Computed values

ordered BCl0.5Br2.5 in Pm, No. 6 (at 8 GPa) was studied in HSE06+D3, where its lattice parameter a equals 5.775 Å, its unit cell dimension b equals 5.858 Å, its c equals 5.798 Å, its volumetric mass density equals 4.452 g/cm3, its mean nearest-neighbour distance equals 1.832 Å and its smallest first-neighbour distance of chlorine equals 1.716 Å.

Au2HPS4 in P1 (+1% biaxial strain in the (001) plane) was studied in DFT (r2SCAN), where its lattice parameter a equals 6.218 Å, its unit cell dimension b equals 6.231 Å, its c equals 6.310 Å, its volumetric mass density equals 4.718 g/cm3, its mean nearest-neighbour distance equals 1.944 Å and its smallest first-neighbour distance of hydrogen equals 1.351 Å.

AlTi2C MAX phase was studied in DFT (r2SCAN), where its lattice parameter a equals 3.055 Å, its c equals 13.71 Å, its volumetric mass density equals 4.036 g/cm3, its mean nearest-neighbour distance equals 2.299 Å and its shortest distance between aluminum and a neighbouring atom equals 2.885 Å. Experiment gives it a = 3.06, c = 13.647 Å (powder XRD) and a density of 4.11 g/cm³.

Within DFT (r2SCAN), Sn2CaGe2 in C2/m, No. 12 is found to have a lattice parameter a of 7.967 Å, a unit cell dimension b of 4.920 Å, a c of 6.725 Å, a volumetric mass density of 5.326 g/cm3, a mean nearest-neighbour distance of 2.836 Å and an average bond length from Sn to its 4 closest atoms of 2.818 Å.

ZnSc2Mg2 in I4/mmm, No. 139 was studied in DFT (r2SCAN), where its lattice parameter a equals 3.194 Å, its c equals 20.82 Å, its volumetric mass density equals 3.188 g/cm3, its mean nearest-neighbour distance equals 2.988 Å and its average bond length from Zn to its 8 closest atoms equals 2.878 Å.

Al2Ti6N in Fm-3m, No. 225 was studied in DFT (r2SCAN), where its lattice parameter a equals 8.161 Å, its volumetric mass density equals 4.340 g/cm3 and its mean nearest-neighbour distance equals 2.264 Å.

Within DFT (r2SCAN), In6P4SbAs in Cm, No. 8 (biaxial ε∥ = -3%, (010) plane) is found to have a lattice parameter a of 21.55 Å, a unit cell dimension b of 4.375 Å, a c of 7.188 Å, a volumetric mass density of 5.246 g/cm3, a mean nearest-neighbour distance of 2.546 Å and a smallest first-neighbour distance of antimony of 2.712 Å.

Within DFT (r2SCAN), Cu2NiPt in P4/mmm, No. 123 is found to have a lattice parameter a of 3.637 Å, a c of 3.702 Å, a volumetric mass density of 12.92 g/cm3, a mean nearest-neighbour distance of 2.572 Å and a shortest distance between platinum and a neighbouring atom of 2.572 Å.

V2InLuO8 in I-4m2, No. 119 was studied in hybrid DFT (HSE06), where its lattice parameter a equals 6.929 Å, its c equals 6.240 Å, its volumetric mass density equals 5.761 g/cm3 and its mean nearest-neighbour distance equals 1.781 Å.

Within DFT (PBEsol), La2AuCu in Pm is found to have a lattice parameter a of 3.946 Å, a unit cell dimension b of 4.625 Å, a c of 5.873 Å, a volumetric mass density of 8.807 g/cm3, a mean nearest-neighbour distance of 2.950 Å and a β (conventional cell) of 108.7 deg.

Within hybrid DFT (HSE06), ordered Cd0.6Zn0.4Se0.4Te0.6 in R3m, No. 160 (biaxial ε∥ = +0.75%, (0001) plane) is found to have a lattice parameter a of 4.435 Å, a c of 53.70 Å, a volumetric mass density of 5.494 g/cm3, a mean nearest-neighbour distance of 2.645 Å, a smallest first-neighbour distance of selenium of 2.470 Å and a longest Se bond length in the first coordination shell of 2.694 Å.

rutile VO2 in P42/mnm (+1% uniaxial strain along [110]) was studied in DFT (r2SCAN), where its lattice parameter a equals 4.564 Å, its c equals 2.821 Å, its volumetric mass density equals 4.687 g/cm3, its mean nearest-neighbour distance equals 1.910 Å, its smallest first-neighbour distance of oxygen equals 1.906 Å and its longest O bond length in the first coordination shell equals 1.950 Å. As measured, unstrained VO2 (VO2 (R), rutile, P42/mnm) has a = 4.554, c = 2.85 Å. As measured, unstrained VO2 (tetragonal, P42/mnm) has a density of 4.65 g/cm³ (theoretical density).